Calculated properties

## AlB7N8 (Cm, monoclinic), under 1 GPa pressure
r2SCAN+D3(BJ) results
volume: 9.3 Å³ per atom

## ilmenite SnCdO3, biaxially strained by +1% in the (10-10) plane
DFT-PBEsol results
volume: 13.2 Å³ per atom

## Ga2TeS (P4/mmm, tetragonal)
PET-OMAD-S (machine-learned potential) results
volume: 21.3 Å³ per atom

## Ga4N2PAs (I-42m, tetragonal)
DFT-PBEsol results
volume: 15.9 Å³ per atom

## cubic perovskite TiSrO3, biaxially strained by +0.75% in the (111) plane
PET-OMAD-S (machine-learned potential) results
volume: 11.9 Å³ per atom
observed: unstrained TiSrO3 (Pm-3m): volume 11.91 Å³/atom (diffraction)

## Al3IrRu4NbTi (Amm2, orthorhombic)
DFT-PBE results
volume: 14.5 Å³ per atom

## VNiAsO6 (Cc, monoclinic)
SevenNet-l3i5 (machine-learned potential) results
volume: 13.5 Å³ per atom

## NiNb (R-3m, rhombohedral)
DFT (LDA) results
volume: 13.7 Å³ per atom

## B1 LaTe
MACE-MPA-0 (machine-learned potential) results
volume: 34.1 Å³ per atom
observed: volume 32.91 Å³/atom (diffraction)

## VTaC2 (P3m1, trigonal)
DFT-PBE results
volume: 12.6 Å³ per atom

## Mg6AgSb (Amm2)
PET-OMat-S (machine-learned potential) results
volume: 22.3 Å³ per atom

## Ta2LiCsO6 (Pmm2, orthorhombic)
SevenNet-0 (machine-learned potential) results
volume: 19.2 Å³ per atom

## VTi4CN4 (Immm, orthorhombic), biaxially strained by -1% in the (001) plane
DFT-r2SCAN results
volume: 9.3 Å³ per atom

## AlSc4N5 (R-3m, rhombohedral), biaxially strained by -2.4% in the (0001) plane
DFT-PBEsol results
volume: 10.2 Å³ per atom

## Sn2RbAsBr2 (P-6m2, hexagonal)
rev-vdW-DF2 results
volume: 33.3 Å³ per atom

## ZnSc2Si (P4/mmm, tetragonal)
DFT-PBE results
volume: 18.2 Å³ per atom

## Ta2CuAgO6 (R32, rhombohedral)
MACE-MPA-0 (machine-learned potential) results
volume: 11.9 Å³ per atom

## Zn2GeSiN4 (Pc, monoclinic), uniaxially strained by -0.5% along [001]
PET-OMat-S (machine-learned potential) results
volume: 11.1 Å³ per atom

## SnTl2Te3 (C2/m, monoclinic), biaxially strained by +1.2% in the (001) plane
rev-vdW-DF2 results
volume: 36.1 Å³ per atom

## MoReNa2O6 (R-3, rhombohedral)
MACE-MPA-0 (machine-learned potential) results
volume: 12.0 Å³ per atom

## NbZr2HfO8 (Pmm2, orthorhombic)
PET-MAD-S 1.6 (machine-learned potential) results
volume: 11.0 Å³ per atom

## Cr (Im-3m, cubic)
DFT-r2SCAN results
remark: doubtful
volume: 11.2 Å³ per atom
observed: volume 11.99 Å³/atom (diffraction)

## In2Ga2NAs3 (Pm), +0.5% biaxial strain in the (100) plane
DFT-PBEsol results
volume: 22.0 Å³ per atom

## HfSSe (P2/m, monoclinic)
r2SCAN+D3(BJ) results
volume: 23.9 Å³ per atom

## Te3MoO12 (Pmm2, orthorhombic)
CHGNet 0.3.0 (machine-learned potential) results
volume: 14.2 Å³ per atom

## H2ZnSO5 (P-1)
DFT-PBEsol results
volume: 9.7 Å³ per atom
observed: H2ZnSO5 (C2/c): volume 9.83 Å³/atom (diffraction)

## rutile GeO2 (P42/mnm, tetragonal)
DFT-r2SCAN results
volume: 9.3 Å³ per atom
observed: volume 9.21 Å³/atom (diffraction)

## NbO (Pm-3m, cubic)
DFT-PBE results
volume: 12.9 Å³ per atom
observed: volume 12.44 Å³/atom (diffraction)

## hcp Os
DFT-r2SCAN results
volume: 14.0 Å³ per atom
observed: volume 13.98 Å³/atom (diffraction)

## Pb4Ta4C5Ge3 (P3m1, trigonal)
rev-vdW-DF2 results
volume: 19.8 Å³ per atom

## inverse spinel Ga2MgO4 (Imma, orthorhombic), uniaxially strained by +0.75% along [001]
PET-OMAD-S (machine-learned potential) results
volume: 10.2 Å³ per atom

## polar orthorhombic ZrO2, uniaxially strained by +0.8% along [001]
MACE-MPA-0 (machine-learned potential) results
volume: 11.9 Å³ per atom
observed: unstrained ZrO2 (Pca21): volume 11.28 Å³/atom (diffraction)